[DFT (r2SCAN)] Y3SbBi2 (P-3m1): length of lattice vector a = 4.440 angstrom, c lattice constant = 10.90 angstrom, density ρ = 7.194 g/cm3, average nearest-neighbor distance = 3.134 angstrom
[DFT (r2SCAN)] D022 VNi3 (I4/mmm), +0.8% uniaxial strain along [001]: length of lattice vector a = 3.480 angstrom, c lattice constant = 7.187 angstrom, density ρ = 8.661 g/cm3, average nearest-neighbor distance = 2.461 angstrom, shortest Ni–neighbor distance in the first coordination shell = 2.461 angstrom, longest center-to-vertex distance in the Ni coordination polyhedron = 2.501 angstrom; vs measured: unstrained VNi3 (D022, I4/mmm): a = 3.542, c = 7.173 Å
[DFT (r2SCAN)] ordered AlP0.25As0.75 (Pmm2): length of lattice vector a = 3.979 angstrom, lattice parameter b = 7.959 angstrom, c lattice constant = 5.618 angstrom, density ρ = 3.394 g/cm3, average nearest-neighbor distance = 2.416 angstrom, shortest As–neighbor distance in the first coordination shell = 2.448 angstrom
[hybrid DFT (HSE06)] CsRbHgO2 (I4mm): length of lattice vector a = 4.338 angstrom, c lattice constant = 14.51 angstrom, density ρ = 5.484 g/cm3, average nearest-neighbor distance = 2.329 angstrom
[DFT (r2SCAN)] GaPdCoTi (I-4m2), under 4 GPa pressure: length of lattice vector a = 3.865 angstrom, c lattice constant = 7.045 angstrom, density ρ = 8.930 g/cm3, average nearest-neighbor distance = 2.615 angstrom, mean distance d_avg of the 12 nearest atoms from the Pd site = 2.654 angstrom
[r2SCAN+D3(BJ)] TiTe2 (P63mc), (0001) in-plane biaxial strain of +1.5%: length of lattice vector a = 3.819 angstrom, c lattice constant = 13.30 angstrom, density ρ = 5.993 g/cm3, average nearest-neighbor distance = 2.770 angstrom, shortest Te–neighbor distance in the first coordination shell = 2.767 angstrom, longest center-to-vertex distance in the Te coordination polyhedron = 2.776 angstrom; vs measured: unstrained TiTe2 (CdI2 type, P-3m1): density 6.26 g/cm³ (X-ray diffraction)
[r2SCAN+D3(BJ)] CrSiTe3 (R-3): length of lattice vector a = 6.797 angstrom, c lattice constant = 20.79 angstrom, density ρ = 5.544 g/cm3, average nearest-neighbor distance = 2.520 angstrom, average distance from Cr to its 6 nearest neighbors = 2.778 angstrom; vs measured: a = 6.758 Å (hexagonal), density 5.621 g/cm³ (hexagonal, calculated from X-ray cell)
[DFT (r2SCAN)] orthorhombic WP, (010) in-plane biaxial strain of -1%: length of lattice vector a = 5.680 angstrom, lattice parameter b = 3.295 angstrom, c lattice constant = 6.145 angstrom, density ρ = 12.41 g/cm3, average nearest-neighbor distance = 2.449 angstrom, shortest P–neighbor distance in the first coordination shell = 2.449 angstrom; vs measured: WP (MnP-type orthorhombic, Pnma): a = 5.722, b = 3.243, c = 6.211 Å (300 K, Pnma setting, powder X-ray diffraction, on the paper's own axes); unstrained WP (MnP-type, Pnma): density 12.3 g/cm³
[DFT (r2SCAN)] ordered Sc0.5In0.5N (P3m1), under 4 GPa pressure: length of lattice vector a = 3.534 angstrom, c lattice constant = 5.400 angstrom, density ρ = 5.340 g/cm3, average nearest-neighbor distance = 2.106 angstrom, shortest In–neighbor distance in the first coordination shell = 2.138 angstrom, longest center-to-vertex distance in the In coordination polyhedron = 2.169 angstrom
[DFT (r2SCAN)] SnPb5S5Se (P3m1), (0001) in-plane biaxial strain of +2.4%: length of lattice vector a = 4.330 angstrom, c lattice constant = 20.22 angstrom, density ρ = 7.051 g/cm3, average nearest-neighbor distance = 3.000 angstrom, shortest Se–neighbor distance in the first coordination shell = 3.033 angstrom, longest center-to-vertex distance in the Se coordination polyhedron = 3.086 angstrom
[hybrid DFT (HSE06)] delafossite CuLaO2 (R-3m), uniaxially strained by +2% along [11-20]: length of lattice vector a = 3.837 angstrom, c lattice constant = 16.95 angstrom, density ρ = 5.335 g/cm3, average nearest-neighbor distance = 1.963 angstrom, shortest La–neighbor distance in the first coordination shell = 2.432 angstrom, longest center-to-vertex distance in the La coordination polyhedron = 2.461 angstrom; vs measured: unstrained CuLaO2 (delafossite, R-3m): a = 3.833, c = 17.092 Å
[DFT (r2SCAN)] In4HgSeTe2 (P2/m), at 1 GPa: length of lattice vector a = 7.198 angstrom, lattice parameter b = 4.306 angstrom, c lattice constant = 7.571 angstrom, density ρ = 7.448 g/cm3, average nearest-neighbor distance = 2.962 angstrom, shortest Se–neighbor distance in the first coordination shell = 2.903 angstrom
[DFT (r2SCAN)] Au2HPS4 (P1), (001) in-plane biaxial strain of +1%: length of lattice vector a = 6.218 angstrom, lattice parameter b = 6.231 angstrom, c lattice constant = 6.310 angstrom, density ρ = 4.718 g/cm3, average nearest-neighbor distance = 1.944 angstrom, shortest H–neighbor distance in the first coordination shell = 1.351 angstrom
[HSE06+D3] W2S3Se (Pm): length of lattice vector a = 5.495 angstrom, lattice parameter b = 3.175 angstrom, c lattice constant = 6.649 angstrom, density ρ = 8.079 g/cm3, average nearest-neighbor distance = 2.409 angstrom, average distance from Se to its 3 nearest neighbors = 2.511 angstrom
[r2SCAN+rVV10] ordered ZrS0.5Se1.5 (C2/m): length of lattice vector a = 13.87 angstrom, lattice parameter b = 3.760 angstrom, c lattice constant = 13.02 angstrom, density ρ = 4.987 g/cm3, average nearest-neighbor distance = 2.634 angstrom, lattice angle β of the conventional cell = 117.7 °
[DFT (r2SCAN)] La2O3 (R-3): length of lattice vector a = 6.272 angstrom, c lattice constant = 16.63 angstrom, density ρ = 5.730 g/cm3, average nearest-neighbor distance = 2.385 angstrom; vs measured: La2O3 (P-3m1): density 6.51 g/cm³ (theoretical full density)